Simulation summary

crystal & space group & theory & result & experiment \\
\hline
In$_{2}$Se$_{4}$Sr & Cccm & r2SCAN & volume per atom 29.8 Å^3/atom & - \\
LuO$_{2}$Rb & R$\bar{3}$m & PBE & formation energy per atom -2.65 eV atom⁻¹ & - \\
Bi$_{2}$Mg$_{2}$Sr & P$\bar{3}$m1 & HSEsol & formation energy per atom -0.75 eV atom⁻¹ & - \\
CuHfS$_{3}$Tl & Cmcm & HSE06 & calculated bandgap 1.75 eV & - \\
CaLi$_{2}$Pb & Fm$\bar{3}$m & r2SCAN+rVV10 & net magnetization 0.00 Bohr magnetons per atom & - \\
CsCaCl3 & P63/mmc & HSE06 & calculated bandgap 6.70 eV & - \\
AlF$_{6}$LiMg & R3 & r2SCAN & bulk modulus B 70 GPa & - \\
BeC$_{2}$CaO$_{6}$ & Ibam & HSE06 & calculated smallest direct gap 6.99 eV; crystallographic density D$_{x}$ 2.68 g/cm³; E$_{compound}$ − E$_{competing}$ phases 25 meV atom⁻¹ & - \\
S$_{3}$SnTi & C2/m & r2SCAN+rVV10 & net magnetization 0.00 Bohr magnetons per atom & - \\
GaIn$_{3}$P$_{4}$ & Pmn2$_{1}$ & r2SCAN & net magnetization 0.00 Bohr magnetons per atom & - \\
thorium diselenide & Pnma & HSE06 & calculated bandgap 1.23 eV & - \\
lanthanum cobalt oxide & C2/c & r2SCAN+U & formation energy per atom -2.54 eV atom⁻¹ & LaCoO3 (R-3c): formation enthalpy = -1232 kJ/mol (powder, 298.15 K, acid solution calorimetry) \\
layered lithium niobite & - & r2SCAN & crystallographic density D$_{x}$ 5.75 g/cm³; E$_{compound}$ − E$_{competing}$ phases -116 meV atom⁻¹; atomisation energy per atom 6.03 eV atom⁻¹ & - \\
sodium hydroxide & Ama2 & r2SCAN+D3 & formation energy per atom -1.47 eV atom⁻¹ & NaOH (rhombic, Cmcm): formation enthalpy = -425 kJ/mol (298 K) \\
AlFeH$_{2}$O$_{4}$ & Pm & r2SCAN+rVV10 & volume per atom 7.6 Å^3/atom & - \\
MoO$_{5}$Si & P4/n & r2SCAN & volume per atom 12.2 Å^3/atom & - \\
Ga2B3P5O20 & C2 & r2SCAN & crystallographic density D$_{x}$ 2.96 g/cm³; E$_{compound}$ − E$_{competing}$ phases 15 meV atom⁻¹; atomisation energy per atom 5.66 eV atom⁻¹ & - \\
CsI$_{3}$Nb & P6$_{3}$/mmc & PBE & crystallographic density D$_{x}$ 4.91 g/cm³; E$_{compound}$ − E$_{competing}$ phases 138 meV atom⁻¹; atomisation energy per atom 3.12 eV atom⁻¹ & - \\
CsCoFeTe3 & Ama2 & r2SCAN linear response, mean field & mean-field Néel temperature T_N from linear-response theory 1247 K & - \\
Co$_{2}$RbSb$_{2}$ & I4/mmm & r2SCAN+rVV10 & formation energy per atom -0.09 eV atom⁻¹ & - \\
Li3TcO5 & P-1 & HSE06 & calculated bandgap 2.85 eV & - \\
Ga$_{2}$Pd$_{3}$ & Pnma & PBE & net magnetization 0.00 Bohr magnetons per atom & - \\
potassium triselenide & Cmc2$_{1}$ & r2SCAN & calculated bandgap 0.94 eV & - \\
F$_{4}$RbTi & Cmcm & r2SCAN & E$_{compound}$ − E$_{competing}$ phases -35 meV atom⁻¹ & - \\